Calculated properties

| crystal | symmetry | system | theory | remark | result | lab value |
|---|---|---|---|---|---|---|
| Mg4IrCu | I422 | at 7.5 GPa | HISS | without LO-TO splitting | highest zone-center phonon 343 cm-1 | - |
| CaMo2O4 | I41/amd | +3.6% uniaxial strain along [100] | GGA-PBEsol | - | calculated band gap 0.0 eV | - |
| TaRhIr2 | P4/mmm | - | r²SCAN | - | density of states within about 0.2 eV of the Fermi level 0.355 states/eV per atom; mean Fermi velocity 6.390 10⁵ m/s; shear modulus (Hill average) 202.7 GPa; Young's modulus (Hill average) 504.6 GPa; elastic constant C11 536.1 GPa; elastic constant C12 213.5 GPa | - |
| GeSi2 | I-4m2 | +2.4% uniaxial strain along [001] | r²SCAN | - | mean transverse strain -0.596 % | - |
| AgLi2PS4 | I-42m | +4.5% shear strain between [100] and [001] | HLE17 | - | calculated band gap 2.8 eV | - |
| Ti4As5 | I4/m | - | DFT-LDA | - | volume 17 Å³/atom | - |
| double perovskite Sr2AlTaO6 | Fm-3m | +2.4% uniaxial strain along [001] | ωB97X | - | calculated band gap 10.3 eV | - |
| SnHfO3 | R3m | - | HSE | - | electron effective mass 0.39 m_e | - |
| BaLaZn2Sn2 | P-3m1 | - | GGA-PBEsol | - | resistivity at 300 K 97 μΩ cm | - |
| SrMgPtGe2 | I-4m2 | - | r²SCAN | - | resistivity at 300 K 19 μΩ cm | - |
| MgNiTh2N4 | Pmm2 | +4.5% shear strain between [001] and [100] | r²SCAN | - | density of states within about 0.2 eV of the Fermi level 0.184 states/eV per atom; energy relative to the unstrained cell 2.060 meV/atom; shear stress 0.964 GPa | - |
| AlGa2As2Sb | P3m1 | - | HSE | - | calculated smallest direct gap 0.508 eV | - |
| PbGe4C | P3m1 | - | GGA-PBEsol | - | density of states within about 0.2 eV of the Fermi level 0.324 states/eV per atom | - |
| Y3NiLi2Al3 | P-62m | on the lattice of Y3NiZn2Al3 | GGA-PBEsol | - | resistivity at 300 K 82 μΩ cm | - |
| Y2ZnIn | P4/mmm | - | HISS | - | calculated band gap 0.0 eV | - |
| Na2In3BrCl4 | C2/m | - | BLYP | doubtful | electron effective mass 0.51 m_e | - |
| Ba2GaVO6 | Fm-3m | - | r²SCAN | - | density 6.626 g/cm³; mean distance to the nearest neighbour 2.099 Å; lattice constant a 7.897 Å; mean distance from the V site to its 6 nearest neighbours 1.910 Å | - |
| Ta2Pb | I4/mmm | - | PET-MAD-S 1.6 (machine-learned potential) | - | bulk modulus 133 GPa | - |
| Sn4Zn2SeTe5 | P3m1 | - | PET-OMat-S (machine-learned potential) | without LO-TO splitting | highest zone-center phonon 152 cm-1 | - |
| ScCu3Al2O6 | P-3m1 | - | GW (G₀W₀@PBEsol) | - | calculated smallest direct gap 3.395 eV | - |
| Ba3As2 | P-3m1 | - | BEEF-vdW | - | formation energy -1.1 eV/atom | - |
| TaVSi2As2 | P4mm | - | r2SCAN+SOC | - | formation energy -0.5 eV/atom | - |
| Ga2Al3P3As2 | R3m | -1% biaxial strain in the (0001) plane | GGA-PBEsol | - | energy relative to the unstrained cell 2.402 meV/atom; mean in-plane stress, positive in tension -1.834 GPa | - |
| BaNi3 | R-3m | -2% uniaxial strain along [0001] | HSE | - | calculated band gap 0.0 eV | - |
| TiMnTe4 | P-3m1 | at 1.5 GPa | DFT-LDA | - | magnetic moment 0.4 μB/atom | - |
| RbCdP | P63/mmc | - | GAM | - | elastic constant C13 6.98 GPa; elastic constant C33 33.93 GPa; elastic constant C44 11.31 GPa; Poisson's ratio (Hill average) 0.224; longitudinal speed of sound in a polycrystal 3.524 km/s; transverse speed of sound in a polycrystal 2.102 km/s | - |
| cadmium gallium sulfide | P-42m | - | HSE03 | doubtful | hole mass (harmonic mean over directions) 0.874 m_e | CdGa2S4 (I-4): hole mass = 0.59 m_e (single crystal, 10 K, analysis of measured exciton spectra) |
| Si2Br | R-3m | on the lattice of Si2Cl | DD-r2SCANH | - | calculated band gap 1.8 eV | - |
| CrIr3 | Pm-3m | +0.75% biaxial strain in the (110) plane | LDA (VWN) | - | magnetic moment 0.3 μB/atom | - |
| ScInAlN3 | P-3m1 | - | GGA-PBEsol | doubtful | lattice thermal conductivity along the c axis at 300 K 6.178 W/(m K) | - |
| Cd5MgSTe5 | P3m1 | - | GGA-PBEsol | - | formation energy -0.5 eV/atom | - |
| Sc3C2 | R-3m | - | HISS | without LO-TO splitting | highest zone-center phonon 655 cm-1 | - |